According to r2SCAN+rVV10, Bi3Te2S [P-3m1] has a bulk elastic modulus of 33 GPa.
According to r2SCAN+rVV10, CdSbAs [R3m] has a volume of 24.6 Å3/atom.
At the HSE06, on the structure from r2SCAN+U level, Cs2Fe2ZrMo6O24 [P-1] shows an ε∞ of 3.35.
At the r2SCANh level, pyrochlore praseodymium zirconate (remark: 4f levels left out) shows a calculated band gap Eg of 5.14 eV.
At the r2SCAN level, In2AsP [P-4m2] shows a mass density of 5.14 g cm⁻³, an energy above the lowest-energy combination of other phases of 6 meV per atom and a cohesive energy (E_coh) of 3.14 eV/atom.
At the HSE06 level, Ag2BeGeO4 [Pc] shows a calculated smallest direct gap of 2.48 eV, a calculated band gap including spin-orbit coupling of 2.27 eV, a mass density of 6.27 g cm⁻³ and an energy above the lowest-energy combination of other phases of 27 meV per atom.
According to r2SCAN, Hf3O3N2 [Cmcm] has a bulk elastic modulus of 194 GPa.
At the r2SCAN+rVV10 level, Ge2TeSe [R-3m] shows a net magnetic moment μ of 0.00 μ_B/atom.
According to r2SCAN+U, garnet-type Co3Al2Si3O12 has a mass density of 4.48 g cm⁻³ and an energy above the lowest-energy combination of other phases of 13 meV per atom.
At the r2SCAN level, the (010) surface of LiScGeO4 [Pnma] shows an ionization potential (IP) of 6.87 eV.
At the Boltzmann equation in r2SCAN level, Mg2Si [Fm-3m] shows a fractional contribution of intermode tunnelling to κph at room temperature from the phonon Boltzmann equation in r2SCAN of 1.00 %, a lattice thermal conductivity anisotropy ratio κ_max/κ_min at room temperature (BTE, r2SCAN) of 1.00, a worst-direction phonon thermal conductivity kph at room temperature (Boltzmann transport, r2SCAN) of 12.44 W/mK, a ⟨Γ/ω⟩ (phonon BTE, r2SCAN, 300 K) of 1.40 % and an isotropic average of the lattice thermal conductivity at room temperature at the r2SCAN level of 12.44 W/mK. When Mg2Si (Fm-3m) is measured, the thermal conductivity is 7.9 W/(m K) (300 K).
According to a calculation of effective masses (r2SCAN on HSE06's structure, without spin-orbit coupling), Lu2MgS4 [Fd-3m] has an energy separation to the next band at the valence band maximum of 0.00 eV.
At the perturbation theory (r2SCAN) level, ScSI [Pmmn] shows a high-frequency dielectric constant used as input to AMSET of 5.7.
At the r2SCAN level, AgV2O6 [P-1] shows a bulk elastic modulus of 98 GPa.
According to r2SCAN, yttrium copper germanide (Y2Cu2Ge3) [Cmcm] has a mass density of 6.83 g cm⁻³, an energy above the lowest-energy combination of other phases of 12 meV per atom, a cohesive energy (E_coh) of 4.63 eV/atom and a Fermi-level density of states of 0.22 per eV per atom.
According to PBE0, BaSrDy4O8 [Pmc21] has a mass density of 7.89 g cm⁻³ and an energy above the lowest-energy combination of other phases of 4 meV per atom.
At the r2SCAN+D4 level, ZrGeTe3 [Pnma] shows a net magnetic moment μ of 0.00 μ_B/atom.
At the r2SCAN level, a (20-21)-oriented surface of titanium ruthenium phosphide (TiRu6P4) [P-6m2] shows a surface energy σ of 1.95 J m-2.
At the r2SCAN level, Sc2O2S (scandium oxysulphide) [P6_3/mmc] (carriers: electrons, per-atom: 0.02) shows a r2SCAN-calculated critical temperature for superconductivity at an electron doping level of 0.02 per atom of 0.8 K, an anisotropic Tc at a doping of 0.02 electrons per atom (r2SCAN) of 0.7 K, an electron-phonon coupling strength calculated with r2SCAN for 0.02 added electrons per atom of 0.35 and an α²F-weighted log-average phonon energy from r2SCAN with 0.02 excess electrons per atom of 46.5 meV.
According to r2SCAN, chromium titanium vanadium sulfide (CrTiVS4) [Cm] (remark: without scattering by spins) has an aa component of the lattice thermal conductivity tensor at room temperature (BTE with r2SCAN force constants) of 7.53 W/mK, a κL along b at room temperature (r2SCAN, phonon BTE) of 10.30 W/mK, a lattice thermal conductivity κL in the c direction at room temperature from the phonon BTE with the r2SCAN functional of 8.59 W/mK, an isotope-pure κph at room temperature, averaged over directions (BTE, r2SCAN) of 9.02 W/mK and a r2SCAN Boltzmann-transport lattice thermal conductivity κl along the best-conducting direction at room temperature of 10.30 W/mK.
According to PBEsol, niobium rhodium phosphide (NbRhP) [Pnma] has an electron-phonon-coupling-weighted log-average phonon energy of 11.4 meV, an intrinsic London penetration depth of 95 nm, a clean-limit coherence length of 22 nm, a relative spread of the superconducting gap Δk across the Fermi surface of 42 % and a product λ⟨ω²⟩ of EPC constant and mean square phonon frequency of 323 meV².
According to r2SCAN+rVV10, cesium mercury telluride (Cs2HgTe) [Fm-3m] has a shear modulus of 7 GPa and a modulus of elasticity of 19 GPa.
At the isotropic Eliashberg theory in r2SCAN level, intermetallic CaCu10Zn2 [Fmmm] shows an isotropic Eliashberg Tc (r2SCAN, SOC-corrected where applicable) of 0.0 K.
According to HSE06, sodium samarium sulfide (NaSmS2) [R-3m] (remark: 4f levels left out) has a calculated smallest direct gap of 3.85 eV.
At the HSE06 level, cubic CdO2 [Pa-3] shows a calculated band gap Eg of 3.15 eV.
At the r2SCAN level, Cu2Ga2Te3S [C2] shows an optical dielectric constant calculated with r2SCAN of 10.79.
At the r2SCAN level, Al8SbAs7 [F-43m] shows a volume of 23.7 Å3/atom.
According to r2SCAN, the (100) surface of Ca2GeO4 [P21/c] has an ionization potential (IP) of 6.35 eV.
According to r2SCAN+U, CaFe3O5 [Cmcm] has a shear modulus of 80 GPa and a modulus of elasticity of 208 GPa.
At the r2SCAN, from the optical spectrum level, zirconium tantalum telluride (Zr2TaTe6) [C2/m] shows a plasma frequency of the conduction electrons of 2.82 eV.
According to r2SCAN+rVV10, Cu2SiS3 [Cmc21] has a net magnetic moment μ of 0.00 μ_B/atom.
At the the Bethe-Salpeter equation (on r2SCAN's bands) level, cesium magnesium chloride (Cs4MgCl6) [R-3c] shows a BSE binding energy of the lowest singlet exciton of 0.938 eV, a ΔEST of 92.2 meV, an oscillator strength f of the lowest-energy bright exciton, maximized over light polarization of 4.4 per nm³, a total oscillator strength f_tot of the first bright exciton of 1.48 per nm³, an offset above S1 of the lowest singlet exciton that is not optically dark of 42 meV and a first bright exciton energy above S1 of 42 meV.